LiAg3 in P63/mmc was studied in DFT-r2SCAN, where its average volume per atom equals 16.6 A^3/atom.
Within MACE-MPA-0 (machine-learned potential), CoFe in Pm-3m (+1% uniaxial strain along [111]) is found to have an average volume per atom of 11.7 A^3/atom. In the lab, unstrained CoFe (Pm-3m) shows a volume of 11.66 Å³/atom (diffraction).